Mg2BrCl3 [Pm, #6] by PBE+D3(BJ) → D_calc 2.798 g/cc, mean nearest-neighbor separation 2.530 Å
Sn3GeO8 [Immm, #71], ε_biax = +1.5% in the (100) plane by TPSS → average electron effective mass 0.19 m_0
gray antimony (Sb), ε_biax = -1% in the (0001) plane by PBE (remark: without LO-TO splitting) → top zone-centre optical mode 147 cm⁻¹; vs lab value: Sb (R-3m): highest zone-centre phonon = 150 cm⁻¹ (at room temperature, by Raman spectroscopy, on crystalline antimony of 99.999% purity)
Sn3Si3C2Ge4 [Pmm2], +1% biaxial strain in the (100) plane by LDA → computed band-gap energy 0.00 eV
Mg2Zn3O5 [Imm2], -4.5% uniaxial strain along [100], other dimensions held by PBE (remark: doubtful) → hole effective mass (harmonic mean over directions) 0.816 m_0
Rb2PtC2 [P-3m1, #164] by HSE06 → computed minimum direct band gap 1.785 eV
Ga2TeS [R-3m, #166] by LDA → single-crystal elastic constant C13 51.58 GPa, single-crystal elastic constant C33 89.16 GPa, single-crystal elastic constant C44 26.96 GPa, VRH Poisson's ratio 0.336, polycrystalline longitudinal sound velocity 4.098 km s⁻¹, vt (polycrystal) 2.036 km s⁻¹
Pb3HfNb2O9 [Cmmm] by WC → mean atomic volume 13.5 Å3/atom
PtCo3GeSi3 [Pm, #6] by PBEsol → DOS(EF) 0.326 states/eV per atom
Nb2SeS [P-6m2, #187] by PET-MAD-S 1.6 (machine-learned potential) → mean atomic volume 16.6 Å3/atom
diamond (carbon), ε_biax = -1% in the (001) plane by r2SCAN → frequency of the lowest Γ-point optical mode (negative values denote imaginary frequencies) 1340 cm⁻¹
BaSrHf2O6 [P4/mmm], -2% uniaxial strain along [010] by PBE → average electron effective mass 0.47 m_0
WTiSSe3 [P3m1, #156] by r2SCAN+rVV10 → DOS within ~0.2 eV of EF 0.138 states/eV per atom
Ti5V2C2N5 [R3m, #160], ε_biax = -1.5% in the (0001) plane by PBE → computed band-gap energy 0.00 eV
hcp Ru [P63/mmc], at 4 GPa by PBE → single-crystal elastic constant C33 687.9 GPa, single-crystal elastic constant C44 197.3 GPa; vs lab value: Ru (hexagonal, P63/mmc) at ambient pressure: C33 = 624 GPa (single crystal, 298 K), C44 = 180.6 GPa (single crystal, 298 K)
MnS [P63/mmc], at 7.5 GPa by PBEsol → lattice parameter a 3.198 Å, c 5.524 Å, D_calc 5.905 g/cc, mean nearest-neighbor separation 2.306 Å, shortest S nearest-neighbour distance 2.306 Å, maximum first-shell S–neighbour separation r_max 2.306 Å; vs lab value: MnS (cubic) at ambient pressure: density = 3.99 g/cm³ (298 K)